LuSbPo₃ in Pnma
functional: r2SCAN+rVV10
net magnetization: 0.00 μB per atom

aluminum telluride Al₂Te₅ in I4/m
functional: r2SCAN+rVV10
formation energy: -0.39 eV per atom

MgZnGe₂As₄ in I-4
functional: HSE06
calculated VBM–CBM gap: 1.22 eV

Mo₂Ru intermetallic in I4/mmm
functional: r2SCAN
ρ_calc: 10.70 g/cm^3
energy relative to the most stable decomposition products: 242 meV per atom
cohesion energy: 5.63 eV per atom
DOS at E_F: 1.00 per eV per atom

barium disilicide in I4₁/amd
functional: r2SCAN+rVV10
formation energy: -0.42 eV per atom
experimental value: BaSi2 (Pnma): formation enthalpy -0.484 eV/atom (powder, Knudsen effusion vapour pressures)

Au₂In₃ intermetallic in P-3m1
functional: r2SCAN
elastic shear modulus: 9 GPa
Young's modulus (Y): 27 GPa

Zr3N2 in R-3c
functional: r2SCAN
ρ_calc: 6.93 g/cm^3
energy relative to the most stable decomposition products: 31 meV per atom
cohesion energy: 6.91 eV per atom
DOS at E_F: 0.38 per eV per atom

MgAl2TiO6 in R3, temperature: 300, grain: 20
functional: Boltzmann equation in PET-MAD, on a structure that the potential relaxed and DFT didn't
coherence (tunnelling) conductivity normalised to total κ_L at 300 K (BTE, MLIP force constants): 4.14 %
relative weight of the four-phonon channel in the scattering of phonons that carry heat, from MLIP-based Boltzmann transport at 300 K: 2.9 %
mean free path above which phonons carry half of the heat at 300 K (Boltzmann transport, machine-learned potential): 33.2 nm
lattice thermal conductivity along the a axis at 300 K from the Boltzmann transport equation with a machine learning interatomic potential: 13.31 W/mK
lattice thermal conductivity along the b axis at 300 K from the Boltzmann transport equation with a machine-learning potential: 13.31 W/mK
MLIP-based BTE lattice thermal conductivity along c at 300 K: 11.40 W/mK

Cs₄Sn₂Br₃Cl₉ in Amm2
functional: G0W0 with spin-orbit coupling
calculated VBM–CBM gap: 4.83 eV

sodium copper oxide Na₅Cu₇O₆ in Immm
functional: HSE06
calculated minimum direct energy gap: 2.49 eV
ρ_calc: 4.04 g/cm^3
energy relative to the most stable decomposition products: 24 meV per atom

lithium copper chloride LiCuCl₄ in P2₁/c
functional: AMSET without the carriers' screening of phonons (r2SCAN's bands fitted to HSE06's, with spin-orbit coupling)
μ_e (AMSET, 300 K): 12 cm²/Vs
maximum n-type power factor at 300 K (AMSET): 2.5 μW/(cm K²)
AMSET-predicted Seebeck coefficient α at 300 K for 10¹⁹ cm⁻³ electron doping: -315 μV K⁻¹
peak n-type ZT at 300 K with an assumed lattice thermal conductivity: 0.07
AMSET electron mobility along the second-best axis at 300 K: 15 cm²/Vs
polar optical phonon scattering rate of electrons in the pure crystal at 300 K: 120.3 per ps

YBr2 in I4/mmm, gap: HSE06, wavelength: 193, period: 100, width: 30, height: 150
functional: r2SCAN, with independent particles
film n at 193 nm: 2.86
optical constant k of the film at 193 nm: 1.23

LiBe2BS4 in I-4
functional: r2SCAN
calculated VBM–CBM gap: 3.04 eV

Sc₃TeSe in P2₁/m
functional: r2SCAN
degree of current spin polarization (negative when minority-spin dominated): 0.00 %
smallest principal plasma frequency: 1.60 eV
ω_p (maximum over directions): 2.32 eV
resistivity–mean free path product: 36.1 10⁻¹⁶ Ω m²
best-axis ρλ product: 28.2 10⁻¹⁶ Ω m²
ρ_0λ along the worst transport axis: 56.6 10⁻¹⁶ Ω m²

C14 SrMg₂ in P6₃/mmc, (10-10) surface
functional: r2SCAN
specific surface energy: 0.59 J m⁻²

BaNiO3 in P63cm, (11-20) surface, no spin
functional: LDA
ionization potential: 3.83 eV

K2SeS4 in Pnma
functional: HSE06
calculated minimum direct energy gap: 2.48 eV

lithium cobalt nickel silicide LiCo₃Ni₄Si₁₄ in Immm, (100) surface, ISPIN = 1
functional: r2SCAN
specific surface energy: 1.41 J m⁻²

In₂GeTe₃ in Imm2, (031) surface
functional: r2SCAN
specific surface energy: 0.23 J m⁻²

YMo(BO₃)₂ in R-3
functional: r2SCAN
bulk modulus B: 169 GPa

manganese titanium oxide MnTiO₄ in Cmmm, temperature: 300
functional: Boltzmann equation in r2SCAN+U
remark: without scattering by spins
Tr(κ_ph)/3 at 300 K from the phonon Boltzmann equation at the r2SCAN+U level: 22.59 W/mK
κ_lat along the lowest-conductivity axis (T = 300 K, BTE, r²SCAN+U): 17.41 W/mK
ratio of maximum to minimum directional lattice thermal conductivity at 300 K from the Boltzmann transport equation with r2SCAN+U: 1.79

Ag2AuGe2Si3P6 in I-42m, (110) surface
functional: r2SCAN
WF: 5.21 eV

GePo₇O₁₆ in C2/c
functional: r2SCAN
bulk modulus B: 57 GPa

Sc2Si2O7 in P21/c
functional: r2SCAN+rVV10
bulk modulus B: 163 GPa

Y₂Sc₄SiS₅ in C2/m, (131) surface
functional: PBEsol
specific surface energy: 0.73 J m⁻²

barium gadolinium tungsten oxide Ba₆Gd₂W₃O₁₈ in R-3, temperature: 300
functional: HSE06
remark: without scattering by spins
maximum directional lattice thermal conductivity κ_lat at T = 300 K (BTE with HSE06 force constants): 1.23 W/mK
average isotopically pure lattice thermal conductivity at 300 K (BTE, HSE06): 1.10 W/mK
a-axis lattice thermal conductivity at 300 K (BTE, HSE06): 1.23 W/mK
BTE-calculated LTC along the b axis at 300 K using HSE06: 1.23 W/mK
κ_L along c at 300 K (HSE06, phonon BTE): 0.83 W/mK

ordered In₀.₅Al₀.₅P in P-4m2
functional: TASK
calculated smallest vertical gap minus fundamental gap at the TASK level: 0.44 eV

Cu6TaNbTe8 in F-43m, (311) surface
functional: r2SCAN
remark: may be polar
specific surface energy: 0.54 J m⁻²

Ba₃FeWMoO₉ in P4mm, wavelength: 555, thickness: 200
functional: r2SCAN
minimum ħω_p over polarizations: 0.00 eV
middle principal plasma frequency normalised by the highest: 1
energy width ΔE of the transparent range above the lowest plasmon resonance: 0.00 eV
R at 555 nm: 14 %
Q_LSP (−ε′/ε″) at 555 nm: 0.00
CIE 1976 lightness (L*): 45

ZrNb₈ intermetallic in R-3, (2-1-13) surface
functional: r2SCAN
WF: 4.48 eV

FeZrTe in F-43m
functional: PBEsol
bulk modulus B: 153 GPa

Be5Si2N6 in C222, temperature: 300, mass of: Be, mass: 87.6
functional: Boltzmann equation in the hybrid HSE06, with Be's mass set to 87.6
relative coherence contribution to the lattice thermal conductivity at 300 K (BTE, HSE06, mass of one element modified): 0.40 %
HSE06-BTE ratio of four-phonon to total scattering for heat-conducting modes at T = 300 K, with the mass of one atomic species altered: 3.2 %
50% heat accumulation mean free path Λ_50 at 300 K from the Boltzmann transport equation (HSE06, mass substitution on one element): 297.9 nm
a-axis lattice thermal conductivity at 300 K (BTE, HSE06, atomic mass of one element modified): 49.38 W/mK
lattice thermal conductivity along the b axis at 300 K from the Boltzmann transport equation in HSE06 with the atomic mass of one element changed: 45.71 W/mK
HSE06 phonon thermal conductivity in the c direction at 300 K from the Boltzmann transport equation with the mass of one atomic species changed: 50.24 W/mK